First-principles data

formula; symmetry; system; method; remark; result; measured
PbSnSe2; P4/mmm; +1.6% biaxial strain in the (001) plane; PET-OMAD-S (machine-learned potential); without LO-TO splitting; ω_max(Γ) 93 cm^-1; -
Au2 In1 Zr1; #47; -; PBEsol; without LO-TO splitting; ω_max(Γ) 175 cm^-1; -
N5 Nb2 Ta2 Ti1; #156; -; r2SCAN; -; "crystallographic density Dx 10.42 g/cm^3; mean nearest-neighbor separation 2.203 Å; cell parameter a 2.937 Å; length of lattice vector c 14.20 Å; ⟨dNN⟩ (Ta site, 6-fold coordination) 2.212 Å"; -
As1 Ca1 Mg2 P1; #156; -; vdW-DF3-opt1; -; "polycrystalline shear modulus in the Voigt-Reuss-Hill approximation 41.39 GPa; Young's modulus (Voigt–Reuss–Hill average) 100.1 GPa; elastic constant C11 115.7 GPa; elastic constant C12 37.95 GPa; elastic constant C13 29.02 GPa"; -
Au5 Mo1; #12; -; r2SCAN; -; "cell parameter a 4.943 Å; unit-cell edge length b 8.574 Å; length of lattice vector c 4.983 Å; crystallographic density Dx 17.29 g/cm^3; mean nearest-neighbor separation 2.823 Å; average nearest-neighbor distance around Mo (CN = 12) 2.908 Å"; -
Co1 Mo1 Ru4; #146; (0001) in-plane biaxial strain of +1.6%, no out-of-plane cell relaxation; PET-OMat-S (machine-learned potential); without LO-TO splitting; ω_max(Γ) 215 cm^-1; -
Fe4 Ge1 Si3 Y2; #38; +2.4% (001) biaxial strain; r2SCAN; -; wavenumber of the lowest-lying optical phonon at the Brillouin zone centre (negative if imaginary) 121.9 cm^-1; -
Ga3 In1 S6; #146; -; PBEsol; -; wavenumber of the lowest-lying optical phonon at the Brillouin zone centre (negative if imaginary) 69.94 cm^-1; -
C2 N4 Sn1; #224; -; r2SCAN; -; average electron effective mass 1.15 m₀; -
Br1 Na1 O6 Ra2; #225; -; r2SCAN; without LO-TO splitting; ω_max(Γ) 625 cm^-1; -
Br2 Cl1 K3; #164; at 0.5 GPa; r2SCAN; -; total (electronic + ionic) dielectric constant 4.6; -
K4Cu4SeS3; Imm2; +1.2% biaxial strain in the (010) plane; HSE06; -; wavenumber of the lowest-lying optical phonon at the Brillouin zone centre (negative if imaginary) 57.22 cm^-1; -
Cu2CaSnSSe3; Cm; -; PBE0+SOC; -; average volume per atom 25.1 Å³/atom; -
Cu4 Li1 Zr1; #216; -; MS-PBEl; -; E_f -0.13 eV per atom; -
Cr2 Mn1 Mo3 V6; #65; -; HSE06; -; average volume per atom 13.0 Å³/atom; -
In1 Sn1; #123; -1% [100] uniaxial strain; HSE06; doubtful: the k-mesh, or the interpolation on it, may be too coarse; "strain energy Es 0.779 meV atom⁻¹; uniaxial stress (tension positive) -1.063 GPa"; -
B1 Ga1 N1 P1; #156; at 4 GPa; PBEsol; -; average volume per atom 11.4 Å³/atom; -
La2 Li3 Ru1; #166; -; SevenNet-0 (machine-learned potential); -; E_f -0.09 eV per atom; -
Hf1 S1; #109; -; HSE06; doubtful; calculated E_gap 0.36 eV; -
Au1 In1 S2; #84; -; r2SCAN; -; E_f -0.48 eV per atom; -
Ag1 Ga1 Se2; #115; +1.6% [110] uniaxial strain; evGW0@r2SCAN; -; calculated lowest direct bandgap 0.841 eV; unstrained Ag1 Ga1 Se2 (I-42d): band gap 1.8 eV (powder, optical band gap)
Br1 I2 La1; #63; +3% (010) biaxial strain; HSE06+D3; -; "cell parameter a 4.475 Å; unit-cell edge length b 13.91 Å; length of lattice vector c 10.24 Å; crystallographic density Dx 4.927 g/cm^3; mean nearest-neighbor separation 3.148 Å; shortest I nearest-neighbour distance 3.331 Å"; -
Ag3 Y2; #139; -; PBEsol; -; "density of electronic states g(E) within roughly 0.2 eV on either side of the Fermi level 0.654 states/eV per atom; polycrystalline shear modulus in the Voigt-Reuss-Hill approximation 28.00 GPa; Young's modulus (Voigt–Reuss–Hill average) 75.39 GPa; elastic constant C11 99.06 GPa; elastic constant C12 75.53 GPa; elastic constant C13 68.87 GPa"; -
H2 Se1 Te3 Y2; #6; -; r2SCAN+D3(BJ); -; average volume per atom 28.2 Å³/atom; -